Computed values

rhombohedral In4Ga3PAs6 in R3m, rhombohedral, -1.5% axial strain in the [0001] direction
functional: PET-OMat-S (machine-learned potential)
volume: 26.5 Å³ per atom

V2Mo2Ge3Si5 in Amm2
functional: GGA-PBE
volume: 14.0 Å³ per atom

trigonal tellurium in P3_121, trigonal, biaxially strained by +1% in the (0001) plane
functional: PET-MAD-S 1.6+D3(BJ) (machine-learned potential)
volume: 35.3 Å³ per atom
observed: unstrained Te (P3121): volume 34.00 Å³/atom (diffraction)

orthorhombic Al2GaBNP3 in Amm2, orthorhombic
functional: GGA-PBEsol
volume: 15.5 Å³ per atom